| formula | symmetry | case | theory | remark | result | lab value |
|---|---|---|---|---|---|---|
| WC₃O₈ | #5 | - | MACE-MPA-0 (machine-learned potential) | - | volume 9.7 Å³ per atom | - |
| manganese copper niobium oxide MnCu₂Nb₂O₈ | #15 | - | PBE+U | - | volume 12.1 Å³ per atom | - |
| rubidium calcium indium phosphide RbCaInP₂ | #115 | -2.4% (001) biaxial strain | PBE | - | calculated smallest direct gap 0.966 eV | - |
| HfSi₅N₈ | #216 | - | HSE06@PBE | - | calculated smallest direct gap 4.744 eV | - |
| HgZnS2 | Cm | +0.8% biaxial strain in the (001) plane | r²SCAN | - | electron effective mass 0.11 electron masses | - |
| TaMo intermetallic | #65 | - | PBE | - | density of states within about 0.2 eV of the Fermi level 0.713 states/eV per atom; mean Fermi velocity 6.593 10⁵ m/s | - |
| vanadium tantalum carbide VTaC₂ | #123 | - | r²SCAN | - | density of states within about 0.2 eV of the Fermi level 0.489 states/eV per atom; mean Fermi velocity 5.342 10⁵ m/s; shear modulus (Hill average) 228.4 GPa; Young's modulus (Hill average) 554.7 GPa; elastic constant C11 623.6 GPa; elastic constant C12 222.8 GPa | - |
| ordered Mg₀.₅Zn₀.₅O | #156 | +0.8% (0001) biaxial strain | RPBE | - | calculated band gap 1.90 eV | Mg0.5Zn0.5O (alloy): band gap = 4.5 eV (film, metastable solid solution) |
| zinc selenide ZnSe | - | - | LDA | - | calculated smallest direct gap 1.263 eV | band gap = 2.67 eV (zincblende) |
| potassium silver iron fluoride K₂AgFeF₆ | #225 | - | PBE | not the ground state | largest spin moment on one atom 4.094 μB | - |
| ordered In₀.₅GaAl₀.₅O₃ | #8 | +1.6% (001) biaxial strain | PBE | - | energy relative to the unstrained cell 3.919 meV/atom; mean in-plane stress, positive in tension 3.675 GPa | - |
| iridium nickel silicide IrNi₇Si₈ | #8 | +3% (001) biaxial strain | PBEsol | - | lattice constant a 10.67 Å; lattice constant b 6.853 Å; lattice constant c 5.473 Å; density 6.871 g/cm³; mean distance to the nearest neighbour 2.302 Å; shortest distance from Ir to its first shell of neighbours 2.362 Å | - |
| Co3Cu3Sn2 | Amm2 | -4.5% biaxial strain in the (001) plane | PBEsol | - | lattice constant a 4.035 Å; lattice constant b 5.099 Å; lattice constant c 9.725 Å; density 10.04 g/cm³; mean distance to the nearest neighbour 2.488 Å; shortest distance from Sn to its first shell of neighbours 2.552 Å | - |
| ordered Cs₀.₅K₀.₅GeBr₃ | #6 | - | r²SCAN | - | volume 36.5 Å³ per atom | - |
| cesium sodium sulfide CsNaS | #129 | - | PBE0@PBE | - | calculated smallest direct gap 4.194 eV | - |
| SnPtS2Se2 | P3m1 | - | optB88-vdW | doubtful: the gap is so narrow that the bands may be crossed or inverted | calculated band gap 0.09 eV | - |
| cubic perovskite BaNbO₃ | #221 | external pressure of 6 GPa | PBE | - | density of states within about 0.2 eV of the Fermi level 0.247 states/eV per atom | - |
| Nb₂CN | #47 | P4/mmm-type ordering | r²SCAN | - | density of states within about 0.4 eV of the Fermi level 0.432 states/eV per atom | - |
| ordered TiSe₀.₅S₀.₅ | #44 | - | LDA (VWN) | - | density of states within about 0.2 eV of the Fermi level 0.220 states/eV per atom; mean Fermi velocity 2.369 10⁵ m/s | - |
| calcium lead tin oxide CaPbSn₂O₆ | #123 | - | PBEsol | doubtful: it includes the strain energy of another functional's geometry | formation energy -1.80 eV per atom | - |
| ordered W₀.₂₅Mo₀.₇₅O₃ | - | 2D sheet | r²SCAN | doubtful | ionization energy 8.34 eV | - |
| Re2MoO9 | P4/mmm | - | RPBE | doubtful | density of states within about 0.4 eV of the Fermi level 0.175 states/eV per atom | - |
| Al4C2Sn | R3m | at 4 GPa | PBE+D3(BJ) | - | lattice constant a 3.198 Å; lattice constant c 34.51 Å; density 4.087 g/cm³; mean distance to the nearest neighbour 2.118 Å; shortest distance from C to its first shell of neighbours 1.868 Å; longest distance from C to its first shell of neighbours 2.120 Å | - |
| Cs₄MgAs₂Cl₁₂ | #166 | (101̄0) biaxial strain, ε_∥ = +1%, ε_⊥ = 0 | PBEsol | - | mean distance to the nearest neighbour 2.652 Å; shortest distance from As to its first shell of neighbours 2.322 Å; longest distance from As to its first shell of neighbours 2.322 Å | - |
| chromium manganese oxide CrMnO₄ | #65 | - | PW91 | - | magnetic moment 0.16 μB per atom | Mn0.5Cr0.5O2 (alloy, orthorhombically distorted rutile, CaCl2 type, Pnnm): saturation moment per atom = 0.107 μB |
| ordered Sn₀.₅Ge₀.₅ | #44 | ε_[010] = +2.4%, uniaxial | PET-OMAD-S (machine-learned potential) | - | energy relative to the unstrained cell 3.188 meV/atom; uniaxial stress, positive in tension 1.432 GPa | - |
| scandium aluminum oxide ScAlO₃ | #155 | - | LDA | - | static dielectric constant 15.3 | - |
| In2PAs | P-4m2 | - | GW (G0W0@PBE) | - | calculated band gap 0.59 eV | - |
| sodium beryllium arsenide NaBeAs | #194 | - | SevenNet-l3i5 (machine-learned potential) | - | elastic constant C44 11.02 GPa; Poisson's ratio (Hill average) 0.261; longitudinal speed of sound in a polycrystal 4.943 km/s; transverse speed of sound in a polycrystal 2.811 km/s; elastic Debye temperature 347.9 K | - |
| Sn2Pd | I4/mmm | - | optB88-vdW | - | volume 23.2 Å³ per atom | Sn2Pd (I41/acd): volume = 21.37 Å³/atom (diffraction) |
| A-type La₂O₃ | - | ε_[0001] = -2%, uniaxial | SevenNet-l3i5+D3(BJ) (machine-learned potential) | - | energy relative to the unstrained cell 1.779 meV/atom; uniaxial stress, positive in tension -1.750 GPa | - |
| IrAl₂ intermetallic | #139 | - | MACE-MPA-0 (machine-learned potential) | - | volume 14.3 Å³ per atom | - |